rev-vdW-DF2 predicts that MoW3Te8 (space group Imm2) (-1.5% uniaxial strain along [001]) has a longest Te bond length in the first coordination shell of 2.737 Å and a mean transverse strain ε_trans of 0.298 %.
r²SCAN gives Ba2ZrSnO6 (space group P4/mmm, #123) (+1% uniaxial deformation along [100]) (remark: doubtful) a directionally averaged hole effective mass (harmonic mean) of 1.395 mₑ.
HSE predicts that Sr2ZrPbO6 (space group P4/mmm, #123) (with the lattice vectors of Sr2TiPbO6) has a calculated band gap of 2.27 eV.
SevenNet-0 (machine-learned potential) predicts that MoSi (space group P213, #198) (-1.2% (110) biaxial strain) has an E(ε) − E(0) of 2.330 meV/atom and an average of the two in-plane principal stresses (tension taken as positive) of -2.082 GPa.
revPBE gives w-BN (+1.6% biaxial (10-10) strain at constant perpendicular cell length) an E(ε) − E(0) of 9.662 meV/atom and an average of the two in-plane principal stresses (tension taken as positive) of 15.43 GPa.
PET-MAD-S 1.6 (machine-learned potential) predicts that LiAg2Al (space group Fm-3m, #225) has an average volume per atom of 15.6 Å^3/atom. When it is measured, the volume is 15.74 Å³/atom (diffraction).
r²SCAN predicts that Pb2SbBr (space group P3m1, #156) (+0.75% (0001) biaxial strain) has a directionally averaged hole effective mass (harmonic mean) of 0.951 mₑ, an E(ε) − E(0) of 0.449 meV/atom and an average of the two in-plane principal stresses (tension taken as positive) of 0.256 GPa.
PBE0@PBE predicts that GeC (space group R-3m, #166) has a calculated band gap of 1.74 eV.
GGA-PBE gives HfZrO4 (space group P21/m) (-1.5% biaxial strain in the (010) plane) (remark: doubtful: the differences between the cells may be largely numerical noise or rounding) an electron effective mass m* of 0.85 mₑ.
PET-OMat-S (machine-learned potential) predicts that In2AlN2P (space group Pm, #6) (remark: without LO-TO splitting) has a highest optical phonon frequency at Γ of 602 1/cm.
SevenNet-0 (machine-learned potential) gives GaAl (space group Pm-3m) a heat of formation of 0.07 eV per atom.
r²SCAN gives Fe2Pt3Ni3 (space group P-4m2, #115) a density of states N(E) averaged over approximately EF ± 0.2 eV of 0.600 states/eV per atom, a near-EF spin polarization of -48.69 % and a highest spin moment of any atom of 3.403 Bohr magnetons.